DFT results

According to optB86b-vdW, cubic NiS2 has a bulk modulus of 104 GPa. Experimentally, NiS2 (Pa-3) has a bulk modulus of 109 GPa (vaesite, isothermal, linear P-V fit to 4 GPa, static compression).

At the r²SCAN+D4 level, cubic O3SrTi shows a bulk modulus of 192 GPa. In experiments on it, the bulk modulus is 179 GPa.

According to revPBE+D3, L12 AlZr3 has a bulk modulus of 109 GPa.

According to GGA-PBE, rock-salt CeS has a bulk modulus of 77 GPa. As measured, CeS (Fm-3m) has a bulk modulus of 82 GPa.